First-principles data

- monoclinic CdHgO₂ in C2/m: r²SCAN density 8.84 g/cm³, energy above competing phases -17 meV/atom, cohesive energy 2.66 eV/atom
- rhombohedral Ti₃AlMn₂O₈ in R3̄m: r²SCAN volume 11 Å³/atom
- Ce2ScCo6 in P-3m1, no spin: PBE volume 14 Å³/atom
- rhombohedral HgSe in R3̄: r2SCAN+rVV10 formation energy -0.1 eV/atom; vs measured: HgSe (α, F-43m): formation enthalpy -60 kJ/mol (298.15 K, third-law evaluation, gas flow vapour pressure)
- orthorhombic AuBiBaO₂ in Cmcm: r2SCAN+rVV10 net magnetic moment 0.0 μB/atom
- CrSnOsO6 in P42nm: r²SCAN density 7.73 g/cm³, energy above competing phases 41 meV/atom, cohesive energy 5.24 eV/atom
- hexagonal InPdTb in P6̄2m: PBE density 9.44 g/cm³, energy above competing phases -39 meV/atom, states at Fermi level 0.88 per eV per atom
- chalcopyrite AlAgSe₂: PBE volume 25 Å³/atom; vs measured: volume 23.83 Å³/atom (diffraction)
- rhombohedral K₂Te₇ in R3̄c: HSE06 computed least direct gap 0.86 eV
- AgAu2Sn2 in P-3m1, no spin: r²SCAN volume 23 Å³/atom
- monoclinic NiCuS₄ in P2₁/c: r2SCAN+rVV10 volume 15 Å³/atom
- monoclinic Li₇N₂F in Cm: HSE06 net magnetic moment 0.0 μB/atom